Simulation summary

| formula | space group | system | theory | remark | volume [Å³ per atom] | expt. |
|---|---|---|---|---|---|---|
| CrCTe | Pmn21 | +2% biaxial strain in the (010) plane | PBE | - | 15.8 | - |
| ordered TiS0.5Se1.5 | P3m1 | - | PBE+D3(BJ) | - | 19.9 | - |
| MnZnTe2 | R3m | - | MACE-MPA-0 (machine-learned potential) | not the ground state | 31.4 | - |
| SnSiO4 | P2 | - | PBE | - | 15.8 | - |
| Co3CdN | Pm-3m | - | PBE | - | 11.5 | volume = 11.34 Å³/atom (diffraction) |
| ordered InOBr0.5I0.5 | P4mm | - | PBE+D3 | - | 21.5 | - |
| WMoSe6 | Amm2 | - | PBEsol | - | 29.5 | - |
| face-centered cubic titanium | - | - | RPBE | - | 17.8 | Ti (P63/mmc): volume = 17.66 Å³/atom (diffraction) |
| Ru2PtNi | P2/m | under 6 GPa pressure | PET-OMAD-S (machine-learned potential) | - | 12.9 | - |
| MnC2O6 | P21/c | -2.4% equibiaxial strain in (001) | r2SCAN+D3(BJ) | - | 13.0 | unstrained MnC2O6 (C2/c): volume = 14.68 Å³/atom (diffraction) |
| anti-CdI2-type dititanium monoxide | - | - | GFN1-xTB (tight binding) | - | 12.5 | - |
| gadolinium orthogallate | C2/m | - | PBE | - | 13.4 | - |
| Pb2GaSbO6 | P4/mmm | - | PBEsol | - | 12.5 | - |
| W6Mo | Fmmm | -2% equibiaxial strain in (010) | PBEsol | - | 15.3 | - |
| Ta3VS10 | Pmm2 | under 1 GPa pressure | MACE-MPA-0 (machine-learned potential) | - | 21.7 | - |
| Mo | Im-3m | - | r2SCAN | - | 15.6 | volume = 15.59 Å³/atom (diffraction) |
| ordered Ga0.5Al0.5P0.5As0.5 | Pmm2 | +1% equibiaxial strain in (001) | MACE-MPA-0 (machine-learned potential) | - | 22.3 | - |
| WReSe2Te2 | P-6m2 | - | PBE+D3(BJ) | - | 21.4 | - |
| VMoN2 | P-3m1 | - | PBE | - | 9.4 | - |
| mercury(II) sulfate | Pmn21 | - | PBEsol | - | 12.8 | volume = 12.65 Å³/atom (diffraction) |
| InAlPSb | Pmm2 | -2% biaxial strain in the (001) plane | PBE | - | 27.2 | - |
| V2PBr | Amm2 | at 2.5 GPa | PBE | - | 18.6 | - |
| Co | Fm-3m | - | LDA | - | 10.0 | volume = 11.13 Å³/atom (diffraction) |
| HT-clinoenstatite magnesium metasilicate | - | uniaxial strain ε = +1% along [100] | PBE | - | 11.2 | unstrained MgSiO3 (Pbca): volume = 10.41 Å³/atom (diffraction) |
| ordered ZnS0.75Te0.25 | Cm | -1% equibiaxial strain in (001) | PBE | - | 22.3 | - |
| B2 MgTl | Pm-3m | - | PET-MAD-S 1.6 (machine-learned potential) | - | 24.0 | volume = 23.88 Å³/atom (diffraction) |
| orthorhombic platinum monogermanide | - | uniaxial strain ε = -2% along [010] | PBE | - | 16.8 | unstrained PtGe (Pnma): volume = 16.14 Å³/atom (diffraction) |
| Hf5ZrN6 | P-62m | - | CHGNet 0.3.0 (machine-learned potential) | - | 11.8 | - |
| Sr3Hf2SnO9 | P4/mmm | - | r2SCAN | - | 13.7 | - |
| Na5NiSO2 | P4/mmm | +1% biaxial strain in the (100) plane | MACE-MPA-0 (machine-learned potential) | - | 20.1 | unstrained Na5NiSO2 (P4/mmm): volume = 18.99 Å³/atom (diffraction) |
| ScInAl2O6 | P-3m1 | - | MACE-MPA-0 (machine-learned potential) | - | 10.9 | - |
| ordered GaP0.75As0.25 | Amm2 | uniaxial strain ε = +2.25% along [100] | LDA | - | 20.5 | - |